crystal & space group & case & lab value & functional & remark & result \\
\hline
CrWN2 & Pmm2 & +0.8% biaxial strain in the (001) plane & - & DFT-r2SCAN & - & atomic volume 9 Å^3/atom \\
Fe3As & Pm-3n & - & - & SOGGA & - & Poisson's ratio (Voigt–Reuss–Hill average) 0.300; longitudinal sound velocity v$_{l}$ (polycrystalline) 6.108 km s⁻¹; shear sound speed (polycrystalline) 3.268 km s⁻¹; elastic-constant Debye temperature T$_{D}$ 480.8 K \\
Al$_{3}$CoHfNi$_{2}$Zr$_{2}$ & Amm2, orthorhombic & +1% (001) biaxial strain & - & DFT-PBEsol & - & mean density of states in a window of roughly ±0.2 eV centred on E$_{F}$ 0.705 states/eV per atom; strain-induced change in total energy 2.126 meV per atom; mean in-plane stress σ$_{∥}$ (positive = tensile) 2.220 GPa \\
Cs2MgH4 & I4/mmm & - & - & AM05 & - & theoretical band gap 2.9 eV \\
C$_{7}$H$_{5}$Br$_{2}$NO$_{2}$ & P$\bar{1}$, triclinic & -3% strain applied along the [001] axis & - & rVV10 & - & theoretical smallest valence-to-conduction band gap at the same k-point 2.653 eV \\
C6H3F3 & C2/c & at 6 GPa & C6H3F3 (C2/c) at ambient pressure: volume = 11.65 Å³/atom (233 K, diffraction) & r2SCAN+D4 & - & atomic volume 8 Å^3/atom \\
cubic perovskite CuLaO$_{3}$ & - & external pressure of 16 GPa & - & PBEsol+SOC & - & theoretical band gap 0.0 eV \\
CrSO4 & C2/c & - & - & DFT-r2SCAN & - & onset of the high-absorption region (α ≥ 10/μm) 5.359 eV; optical reflectivity at a wavelength of 589 nm 7.268 %; index of refraction n for 589 nm light 1.738; imaginary part of the refractive index at 589 nm 0.000; index of refraction n for 193 nm light 1.857; imaginary part of the refractive index at 193 nm 0.262 \\
ε-FeSi & P2$_{1}$3, cubic & - & band gap = 0.06 eV (electrical transport) & PBE0 & - & theoretical band gap 2.0 eV \\
Co$_{7}$Ge$_{6}$Zr$_{4}$ & Im$\bar{3}$m, cubic & - & - & DFT-PBEsol & - & mean density of states in a window of roughly ±0.4 eV centred on E$_{F}$ 0.555 states/eV per atom \\
F$_{6}$Li$_{2}$W & P312, trigonal & - & - & SCAN & - & mean density of states in a window of roughly ±0.2 eV centred on E$_{F}$ 1.379 states/eV per atom \\
Ag$_{3}$AuBa$_{2}$Ge$_{4}$ & P$\bar{4}$m2, tetragonal & external pressure of 3 GPa & - & DFT-PBEsol & - & mean density of states in a window of roughly ±0.2 eV centred on E$_{F}$ 0.467 states/eV per atom \\
WSnO4 & Pnna & +1.2% shear strain between [010] and [001] & unstrained WSnO4 (β, cubic, P213): band gap = 2.6 eV & DFT-PBEsol & doubtful: the differences between the cells may be largely numerical noise or rounding & theoretical smallest valence-to-conduction band gap at the same k-point 0.995 eV \\
BiS$_{4}$Tl$_{2}$Y & P2/m, monoclinic & - & - & DFT-PBEsol & - & lowest q = 0 optical phonon frequency ν$_{opt}$ (minus sign if imaginary) 34.93 cm-1 \\
AlRu$_{2}$Ti$_{3}$ & P4/mmm, tetragonal & - & - & DFT-HSE06 & - & bulk modulus 194 GPa \\
Cl$_{4}$CsIn$_{2}$Tl & P2/m, monoclinic & fixed RbTlIn$_{2}$Cl$_{4}$ cell & - & DFT-PBEsol & - & elastic-constant Debye temperature T$_{D}$ 126.4 K \\